How well do first-principles methods describe NiPtF6 (R-3)?

Density
- calculated, GGA-PBEsol: 6.461 g/cm³
- calculated, GGA-PBE: 5.99 g/cm³
- calculated, LDA: 6.92 g/cm³
- calculated, HSE: 6.084 g/cm³
- calculated, r2SCAN+rVV10: 6.62 g/cm³
- calculated, r2SCAN+U: 6.38 g/cm³
- calculated, r²SCAN: 6.42 g/cm³
- experiment: 6.35 g/cm³ (LiSbF6 type, powder)

Lattice constant a
- calculated, HSE: 5.054 Å
- calculated, GGA-PBEsol: 4.913 Å
- calculated, LDA: 4.763 Å
- calculated, GGA-PBE: 5.073 Å
- calculated, r²SCAN: 4.915 Å
- experiment: 4.93 Å (diffraction)
- experiment: 4.94 Å (LiSbF6 type, powder)
- experiment: 5.005 Å (X-ray diffraction)

Lattice constant c
- calculated, GGA-PBEsol: 13.57 Å
- calculated, LDA: 13.45 Å
- calculated, HSE: 13.62 Å
- calculated, GGA-PBE: 13.72 Å
- calculated, r²SCAN: 13.64 Å
- experiment: 13.69 Å (LiSbF6 type, powder)
- experiment: 13.756 Å (single crystal, X-ray diffraction)

Volume
- calculated, SevenNet-0 (machine-learned potential): 12.89 Å³/atom
- calculated, r2SCAN+U: 11.96 Å³/atom
- calculated, GGA-PBEsol: 11.92 Å³/atom
- calculated, HSEsol: 11.92 Å³/atom
- calculated, PET-OMat-S (machine-learned potential): 12.75 Å³/atom
- calculated, r2SCAN+rVV10: 11.53 Å³/atom
- calculated, GGA-PBE: 12.74 Å³/atom
- calculated, MACE-MPA-0 (machine-learned potential): 12.85 Å³/atom
- calculated, HSE: 12.55 Å³/atom
- calculated, vdW-DF-C09: 11.39 Å³/atom
- calculated, r²SCAN: 11.89 Å³/atom
- calculated, LDA: 10.78 Å³/atom
- calculated, optPBE-vdW: 12.22 Å³/atom
- calculated, r2SCANh: 11.9 Å³/atom
- experiment: 12.00 Å³/atom (diffraction)

Net moment
- calculated, optB86b-vdW: 0.249 μB/atom
- calculated, PBE+U: 0.25 μB/atom
- calculated, HSE: 0.25 μB/atom
- calculated, LDA+U: 0.25 μB/atom
- calculated, GGA-PBE: 0.25 μB/atom
- calculated, PBEsol+SOC: 0.248 μB/atom
- calculated, HSEsol: 0.25 μB/atom
- calculated, HISS: 0.25 μB/atom
- calculated, LDA: 0.25 μB/atom
- calculated, r²SCAN: 0.25 μB/atom
- calculated, GGA-PBEsol: 0.25 μB/atom
- calculated, B3LYP: 0.25 μB/atom
- calculated, optPBE-vdW: 0.25 μB/atom
- calculated, WC: 0.25 μB/atom
- experiment: 0.136 μB (saturation moment per atom, LiSbF6 type, 4.2 K, magnetization vs 1/H)

Curie-Weiss temperature
- calculated, r2SCAN+U: 12 K
- experiment: 4 K (LiSbF6 type)